Calculated properties

HSE06 run on SrAg2Sn2 (space group Pmmn) finished: formation energy from the elements = -0.34 eV/atom
vdW-DF2 run on MgGeAs2 (space group I-42d), at 0.5 GPa finished: K_0 = 45 GPa
HSE06+D3 run on C18H4Cl4N4S4 (space group P-1, No. 2), at 2 GPa finished: calculated energy gap = 1.80 eV
r2SCAN run on intermetallic Pd6CuAl2 (space group Fmmm, No. 69) finished: K_0 = 173 GPa
PBEsol run on intermetallic Pd2Co13 (space group P-1, No. 2) finished: electronic density of states near the Fermi level (within about 0.4 eV) = 1.073 states/eV per atom, spin polarization ratio near the Fermi energy = -62.25 %, largest atomic spin magnetic moment = 1.724 μ_B
HSE06 run on Al3Ga2N4P2Sc (space group Cm, No. 8), under biaxial strain of +1% in the (001) plane finished: calculated energy gap = 0.81 eV
PBEsol run on potassium magnesium bismuth iodide KMgBiI6 (space group P312, No. 149), at 3 GPa finished: electron band mass = 0.59 m0
HSEsol run on alpha-rhombohedral elemental boron finished: calculated energy gap = 2.03 eV [experiment: B (phase not stated): band gap 1.55 eV (298 K)]
evGW0@r²SCAN run on AsO8Sc2V (space group Amm2, No. 38) finished: calculated direct gap E_g,dir = 6.387 eV, median of the optical transition energies = 11.08 eV
PBEsol run on intermetallic HfIrIn5 (space group P4/mmm, No. 123) finished: elastic stiffness coefficient c33 = 141.1 GPa, elastic stiffness coefficient c44 = 31.73 GPa, VRH Poisson's ratio = 0.349, polycrystalline P-wave velocity = 3.680 km/s, transverse sound velocity v_t of the polycrystalline aggregate = 1.771 km/s, θ_D from the mean sound velocity = 213.8 K
WC run on InRuO3 (space group Pnma) finished: electronic density of states near the Fermi level (within about 0.4 eV) = 0.612 states/eV per atom, spin polarization ratio near the Fermi energy = -21.51 %, largest atomic spin magnetic moment = 0.522 μ_B
r2SCAN run on Mn3Ge (space group Pm-3m), -3% uniaxial strain along [001] finished: magnetization M = 2.27 μB per atom [experiment: unstrained Mn3Ge (D0_22, I4/mmm): saturation moment per atom 0.23 μB (298 K, composition Mn3.4Ge)]
AM05 run on hafnium tantalum carbide Hf4TaC5 (space group I4/m, No. 87) (remark: doubtful: it includes the strain energy of another functional's geometry) finished: formation energy from the elements = -0.96 eV/atom
PBEsol+DMFT run on vanadium manganese silicide VMn2Si (space group P4/mmm, No. 123), under biaxial strain of -1.5% in the (001) plane finished: largest long-lived d-shell local moment in the paramagnetic state = 0.373 μ_B, largest instantaneous d-shell magnetic moment = 1.879 μ_B, effective mass enhancement = 1.455
PET-MAD-S 1.6 (machine-learned potential) run on silver zirconium fluoride Ag3ZrF7 (space group R3m, No. 160) finished: softest optical mode frequency at q = 0 (negative if unstable) = 53.32 cm-1
LDA run on Ti4GaC2S (space group P-6m2) finished: electronic density of states near the Fermi level (within about 0.2 eV) = 0.292 states/eV per atom
r2SCAN run on molybdenum tungsten antimonide MoWSb3 (space group Cm, No. 8), at 1 GPa finished: electronic density of states near the Fermi level (within about 0.2 eV) = 0.384 states/eV per atom
GW (G0W0@r²SCAN) run on double perovskite strontium iron niobate (space group I4/m, No. 87) (remark: not the ground state) finished: calculated energy gap = 2.49 eV [experiment: Sr2FeNbO6 (cubic double perovskite, Fm-3m): band gap 2.06 eV]
PBEsol run on strontium nickel phosphide Sr4Ni3P (space group Pmm2, No. 25) finished: formation energy from the elements = -0.31 eV/atom
r²SCAN+D3(BJ) run on Ga2TeSe4 (space group C2/m) finished: harmonic mean of the directional hole effective masses = 0.512 m0
LDA run on calcium indium oxide Ca6In2O (space group Fm-3m, No. 225) finished: calculated energy gap = 0.00 eV
MACE-MPA-0 (machine-learned potential) run on Mg2VPN4 (space group Fmm2) finished: G_VRH = 63.35 GPa, VRH-averaged elastic modulus E = 165.8 GPa, highest Γ-point phonon frequency of the simulation cell = 737.4 cm-1, VRH Poisson's ratio = 0.309, polycrystalline P-wave velocity = 8.250 km/s, transverse sound velocity v_t of the polycrystalline aggregate = 4.338 km/s
PBEsol run on calcium tantalum platinum silicide Ca2TaPt4Si3 (space group P-4m2, No. 115) finished: cell volume per atom = 17.7 Å³/atom
EAM (force field) run on intermetallic Fe3Co4Pd (space group Pm, No. 6), under biaxial strain of +1.5% in the (001) plane finished: total energy per atom referenced to zero strain = 2.158 meV/atom, direction-averaged in-plane stress σ_ip (positive for tension) = 2.008 GPa
HSE06+D3 run on AlCl6Sb (space group C2/m, No. 12) finished: calculated direct gap E_g,dir = 4.613 eV
HSE06@PBE run on BaHfNaNbO6 (space group F-43m, No. 216) finished: calculated energy gap = 4.33 eV
r2SCAN run on zinc actinium oxide ZnAc2O4 (space group I4/mmm, No. 139), +1% (001) biaxial strain, out-of-plane dimension fixed finished: electron band mass = 0.50 m0
r2SCAN run on tin monocarbide (SnC) (space group R-3m, No. 166), using the GeC cell parameters finished: mean nearest-neighbor separation = 1.738 Å, ⟨d⟩ from the Sn site to its 3 NNs = 2.017 Å
r²SCAN-L run on scandium palladium germanide ScPd6Ge2 (space group P-62m, No. 189) finished: cell volume per atom = 15.8 Å³/atom
PET-OMat-S (machine-learned potential) run on RbSbTe2 (space group R3m) finished: K_0 = 24 GPa
PET-MAD-S 1.6 (machine-learned potential) run on aluminum gallium arsenide Al4GaAs5 (space group I-4, No. 82) finished: G_VRH = 39.85 GPa, VRH-averaged elastic modulus E = 99.81 GPa, VRH Poisson's ratio = 0.252, theoretical Vickers hardness (H_v, empirical model) = 6.018 GPa, polycrystalline P-wave velocity = 5.481 km/s, transverse sound velocity v_t of the polycrystalline aggregate = 3.155 km/s
HSE06 run on niobium monoarsenide (NbAs) (space group I41md, No. 109), -2.25% uniaxial strain parallel to [110] finished: cell volume per atom = 17.0 Å³/atom [experiment: unstrained NbAs (I41md): volume 17.39 Å³/atom (diffraction)]